{"formula": "NbNi₃", "case": "(0001) film, slab thickness of about 13 Å", "xc": "HISS", "density of states N(E) averaged over approximately E_F ± 0.2 eV [states/eV per atom]": 0.292}
{"formula": "MoMnCo₂", "sg": "P4/mmm, no. 123", "case": "Zn substitutional on Mn (Zn_Mn), 1 in every 8 substituted", "xc": "PBEsol+DMFT", "largest paramagnetic-state d-shell local moment at long times [Bohr magnetons]": 0.915, "max. instantaneous d moment [Bohr magnetons]": 2.187}
{"formula": "ε1-tricopper germanide", "case": "(001)-oriented surface, 9.0 Å thick", "xc": "vdW-DF3-opt1", "remark": "doubtful: it includes the strain energy of another functional's geometry", "γ_surf [J m-2]": 1.2}
{"formula": "MgZn5S3Te3", "sg": "P3m1", "case": "I substituting for S (next to 4 Zn), 1 in 9", "xc": "LDA", "remark": "doubtful: it includes the strain energy of another functional's geometry", "ΔE_sub [eV]": 1.3}
{"formula": "Ta₂InSe₂S₂", "sg": "Imm2, no. 44", "case": "(100)-oriented surface, 8.5 Å thick", "xc": "r²SCAN", "γ_surf [J m-2]": 0.9}
{"formula": "Y₂RhPt₅", "sg": "Pbam, no. 55", "case": "neutral interstitial H (Hᵢ), supercell size: 32 atoms", "xc": "HSE06", "density of states N(E) averaged over approximately E_F ± 0.4 eV [states/eV per atom]": 0.595}
{"formula": "Ta₂WS₅Se", "sg": "Cm, no. 8", "case": "sheet, layer number N = 1", "xc": "PET-MAD-S 1.6 (machine-learned potential)", "remark": "doubtful: it includes the strain energy of another functional's geometry", "formation enthalpy [eV/atom]": -1.1}
{"formula": "SrCr₂As₂", "sg": "I4/mmm, no. 139", "case": "neutral interstitial H (Hᵢ), relative to the pure elements, supercell of 25 atoms", "xc": "r2SCAN+rVV10", "remark": "not the ground state; doubtful: it includes the strain energy of another functional's geometry", "formation enthalpy [eV]": 0.1}
{"formula": "calcium difluoride", "sg": "P4₂/mnm, no. 136", "xc": "PBE0", "average volume per atom [A^3/atom]": 16, "expt.": "CaF2 (Fm-3m): volume = 13.58 Å³/atom (diffraction)"}
{"formula": "KNaNb₂S₆", "sg": "Cm, no. 8", "xc": "r²SCAN", "average volume per atom [A^3/atom]": 23}
{"formula": "CrPd₂Ag", "sg": "P4/mmm, no. 123", "xc": "PET-OMat-S (machine-learned potential)", "G_Hill [GPa]": 56.11, "modulus of elasticity (Hill average) [GPa]": 146.4, "elastic constant C11 [GPa]": 179.8, "elastic constant C12 [GPa]": 79.91, "elastic constant C13 [GPa]": 111.3, "elastic constant C33 [GPa]": 163.3}
{"formula": "Ti₂NbSn", "sg": "P4/mmm, no. 123", "case": "Ta substitutional on Ti (Ta_Ti), 1 in every 16 substituted", "xc": "PBEsol", "density of states N(E) averaged over approximately E_F ± 0.4 eV [states/eV per atom]": 0.805}